Calculations on calcite calcium carbonate (space group R3̄c) with DFT-PBE yield a calculated E_g of 5.0 eV. With HSE06@PBE, we obtain for a sheet of MoO3-II (space group P21/m) (1 layer) a calculated E_g of 3.2 eV. In experiments on bulk MoO3 (Pnma), the band gap is 2.8 eV (powder, diffuse reflectance). With r²SCAN+D3(BJ), we obtain for the (100) surface plane of BaCdSbF (space group P4/nmm) (9.3 Å thick film) a calculated E_g of 1.1 eV. Calculations on the (110) surface plane of SiCO₄ (space group C222₁) (4.4 Å thick film) with HSE06@PBE yield a calculated E_g of 8.4 eV.